First-principles data

crystal, symmetry, case, theory, remark, result, measured
Rb₂NaIrCl₆, No. 87, -, r2SCAN, doubtful, electron effective mass m* 0.75 m_0, -
NaBrF2, P63/mmc, -, r2SCAN, -, "lowest optical-branch frequency at the BZ center (negative for an imaginary mode) -42.76 cm-1; relative permittivity εr (electronic contribution, averaged over directions) 2.361; isotropically averaged refractive index n(λ → ∞) 1.537", -
Ag₁₀InSn, No. 12, (001)-plane biaxial strain: -1.5%, PET-OMat-S (machine-learned potential), -, strain energy 0.536 meV per atom; average of the two in-plane principal stresses (tension taken as positive) -0.437 GPa, -
rock salt thallium monobromide, No. 225, -, AFQMC, -, E_coh 2.841 eV atom⁻¹, "TlBr (CsCl type, Pm-3m): cohesive energy = 2.389 eV per atom"
Au₃Cu₅, No. 65, -, HISS, -, cell volume per atom 14.1 Å3/atom, -
CaCO3, Imm2, -, BEEF-vdW, -, cell volume per atom 12.6 Å3/atom, CaCO3 (R-3c): volume = 12.22 Å³/atom (diffraction)
InBiTe₂, No. 12, -, r2SCAN, -, Debye temperature from elastic constants 115.9 K, -
CdLu₃N, No. 221, -, PBEsol, without LO-TO splitting, highest optical phonon frequency at Γ 382 cm-1, -
In3GaAl2N6, P3m1, -2.4% biaxial strain in the (0001) plane, r2SCAN+D3(BJ)-ATM, -, cell volume per atom 12.6 Å3/atom, -
Sr3Bi2O4Te2, R-3m, -, r2SCAN+D4, doubtful: it includes the strain energy of another functional's geometry, enthalpy of formation -1.81 eV atom⁻¹, -
Al₂GeSe, No. 122, -, HSE06, -, electron effective mass m* 0.36 m_0, -
FeIn3, P42/mnm, on the lattice of RuIn3, PBEsol, -, N(E) within ~0.4 eV of EF 0.640 states/eV per atom; spin polarisation near the Fermi level -25.44 %; largest local magnetic moment (spin contribution) 1.273 Bohr magnetons, -